Computed values

Formula; Symmetry; System; Functional; Remark; Result; observed
Ti3Nb2C4; C2/m; N substituting for C (next to 1 Nb and 5 Ti), 1 in 12; HSE06; doubtful: it includes the strain energy of another functional's geometry; substitutional energy -1.71 eV; -
LiC2HO2(010) surface; P-1, #2; 14.1 Å slab; HSE06; -; calculated band gap 4.56 eV; -
Mg2AgGaTe4; I-42m, #121; Sn(Ga) defect, 1 of 4 replaced; PBEsol; -; substitutional energy 0.93 eV; -
Hf3Zr2Ti2N7; C2/m, #12; -; r2SCAN; -; V/N 11.2 Å^3/atom; -
Mg2Zn5Te7; Imm2, #44; V(Mg) (q = 0) defect, simulation box of 28 atoms; r2SCAN; -; "avg. 1NN radial relaxation around the defect (+ outward, − inward) -0.173 angstrom; maximum host-atom displacement 0.238 angstrom"; -
Cs3MgH5; I4/mcm, #140; Bi(Mg) defect, 1 of 4 replaced; PBEsol; -; "lattice constant a 8.214 angstrom; c-axis lattice parameter 12.86 angstrom; average nearest-neighbor distance at the 4-coordinate dopant site 2.110 angstrom; per-atom volume change ΔV/V0 3.642 %"; -
V2Pd5; C2/c, #15; -; PBEsol+DMFT; -; "long-time d-shell moment in the paramagnet (maximum over sites) 1.123 Bohr magnetons; largest instantaneous d-shell moment m_inst 2.239 Bohr magnetons; ratio of the quasiparticle effective mass to the band mass 1.858"; -
V15Pt; Pm-3m, #221; H(i) (q = 0) defect, simulation box of 32 atoms; r2SCAN; -; DOS within ~0.4 eV of EF 1.226 states/eV per atom; -
InGaSSe(100) surface; P2/m, #10; 14.2 Å slab; HISS; doubtful: it includes the strain energy of another functional's geometry; E_surf 0.95 J/m²; -
theta-Al2O3; -; -; r2SCAN; -; "lattice constant a 11.79 angstrom; lattice constant b 2.909 angstrom; c-axis lattice parameter 5.619 angstrom; mass density 3.621 g cm⁻³; ⟨dNN⟩ 1.785 angstrom; lattice parameter β (conventional cell) 104.1 deg"; a = 11.86, c = 5.63 Å (powder, X-ray diffraction, on the paper's own axes), density = 3.56 g/cm³ (θ, monoclinic)
BaYCo4P4; P4/mmm, #123; V(Y) (q = 0) defect, 40-site supercell, all Δμ = 0 relative to the elemental phases; MACE-MPA-0 (machine-learned potential); -; ΔEf 3.24 eV; -
AgCu2; I4/mmm; (110) surface, 7.7 Å film; HSE06; -; calculated band gap 0.00 eV; -
BeCd2SeTe2(010) surface; Imm2, #44; 4.3 Å slab; HSE06; -; E_surf 0.22 J/m²; -
SrRu2O6; P-31m, #162; Y(Ru) defect, with 16.7% yttrium; OFR2; doubtful: the moment doesn't fit the electron count, so bands are partly filled on this k-mesh; "total spin magnetic moment of the cell 1.238 Bohr magnetons; largest local spin magnetic moment μ_spin 1.315 Bohr magnetons"; -
PtPd9Bi2; P4/mmm, #123; V(Bi) (q = 0) defect, 24-site supercell, all Δμ = 0 relative to the elemental phases; PBEsol; -; ΔEf 2.81 eV; -
Y8Ag2Ga; C2/m, #12; -; LDA; -; DOS within ~0.4 eV of EF 0.973 states/eV per atom; -